RbCaF3 (Pm-3m): calculated and measured properties

Lattice constant a
- calculated, vdW-DF3-opt2: 4.446 Å
- calculated, HSE06+D3: 4.426 Å
- calculated, LAK: 4.442 Å
- calculated, LDA: 4.348 Å
- calculated, HSEsol: 4.421 Å
- calculated, vdW-DF2: 4.525 Å
- calculated, revTPSS: 4.485 Å
- calculated, rev-vdW-DF2: 4.462 Å
- calculated, PBE0: 4.476 Å
- calculated, HSE: 4.48 Å
- calculated, r²SCAN: 4.45 Å
- calculated, GGA-PBE: 4.513 Å
- calculated, GGA-PBEsol: 4.437 Å
- calculated, vdW-DF-cx: 4.46 Å
- experiment: 4.45 Å (cubic perovskite)
- experiment: 4.455 Å

Band gap
- calculated, vdW-DF-cx: 6.75 eV
- calculated, revPBE+D3: 6.68 eV
- calculated, LDA: 6.60 eV
- calculated, r²SCAN: 7.44 eV
- calculated, GGA-PBEsol: 6.48 eV
- calculated, GW (G₀W₀@PBE): 10.06 eV
- calculated, LAK: 7.22 eV
- calculated, revTPSS: 6.79 eV
- calculated, GGA-PBE: 6.41 eV
- calculated, GW (G₀W₀@PBEsol): 10.15 eV
- calculated, HSE: 8.68 eV
- calculated, rev-vdW-DF2: 6.50 eV
- calculated, PBE0: 9.35 eV
- calculated, optB86b-vdW: 6.62 eV
- experiment: 10.8 eV (perovskite, impurity luminescence excitation spectrum)

Poisson's ratio
- calculated, r²SCAN: 0.271
- calculated, BEEF-vdW: 0.253
- calculated, GGA-PBEsol: 0.273
- calculated, vdW-DF2: 0.268
- calculated, r2SCAN0: 0.271
- calculated, PET-MAD-S 1.6+D3(BJ) (machine-learned potential): 0.288
- calculated, PBE+D3: 0.263
- calculated, HSE: 0.266
- calculated, PET-OMat-S (machine-learned potential): 0.269
- calculated, PBE0: 0.266
- calculated, LDA: 0.288
- calculated, r2SCAN+rVV10: 0.274
- calculated, rev-vdW-DF2: 0.268
- calculated, GGA-PBE: 0.266
- experiment: 0.27 (cubic perovskite, 298 K, Hill average of measured single-crystal elastic constants, ultrasonic pulse)

Shear modulus
- calculated, LAK: 30.6 GPa
- calculated, GGA-PBE: 26.2 GPa
- calculated, revPBE+D3: 26.3 GPa
- calculated, r²SCAN: 29.79 GPa
- calculated, r2SCANh: 30.1 GPa
- calculated, PBE+D3: 27.6 GPa
- calculated, HSE: 28.1 GPa
- calculated, vdW-DF3-opt2: 29.3 GPa
- calculated, LDA: 31.37 GPa
- calculated, PBE0: 28.2 GPa
- calculated, r2SCAN+D4: 30 GPa
- calculated, GGA-PBEsol: 28.2 GPa
- calculated, r2SCAN+D3: 30.5 GPa
- calculated, AM05: 27 GPa
- experiment: 27.28 GPa (perovskite, 298 K, Hill average of measured single-crystal constants, ultrasonic pulse)

Melting point
- calculated, PET-MAD, by thermodynamic integration, by a universal potential: 1323 K
- experiment: 1383 K
- experiment: 1102 °C, or 1375 K

Longitudinal speed of sound
- calculated, GGA-PBE: 4.996 km/s
- calculated, PBE+D3: 5.307 km/s
- calculated, LDA: 5.369 km/s
- calculated, PET-OMat-S (machine-learned potential): 5.005 km/s
- calculated, r²SCAN: 5.25 km/s
- calculated, PET-MAD-S 1.6+D3(BJ) (machine-learned potential): 5.138 km/s
- calculated, GGA-PBEsol: 5.138 km/s
- experiment: 5.028 km/s (perovskite, 298 K, Hill average of measured single-crystal constants, ultrasonic pulse)